Simulation summary

Compound, Symmetry, Case, Functional, Remark, Highest-frequency Γ mode without LO–TO splitting [cm-1], lab value
AuInS2, P-4m2, -, DFT-PBEsol, without LO-TO splitting, 287, -
PbTe, P6₃/mmc, "+1.6% uniaxial strain along [11-20], other dimensions held", DFT-r2SCAN, without LO-TO splitting, 105, "unstrained PbTe (rock salt, Fm-3m): highest zone-centre phonon 18 cm⁻¹ (5 K, optical spectroscopy)"
InZnAgMn, P4mm, -1.5% uniaxial strain along [110], DFT-HSE06, doubtful: it relaxed to a cell whose proportions differ from the given one's by over 8%; without LO-TO splitting, 183, -
TaVPd2Si4, P4/mmm, -, DFT-r2SCAN, without LO-TO splitting, 350, -
CoB, Cmcm, +3.38% shear strain between [010] and [100], DFT-HSE06, without LO-TO splitting, 726, -
W₆MoTa, P4/mmm, -, DFT-PBEsol, without LO-TO splitting, 237, -
PdHfHg, P4/nmm, -, DFT-PBEsol, without LO-TO splitting, 171, -
Bi₃CdN, Pm3̄m, -, MACE-MPA-0 (machine-learned potential), without LO-TO splitting, 70, -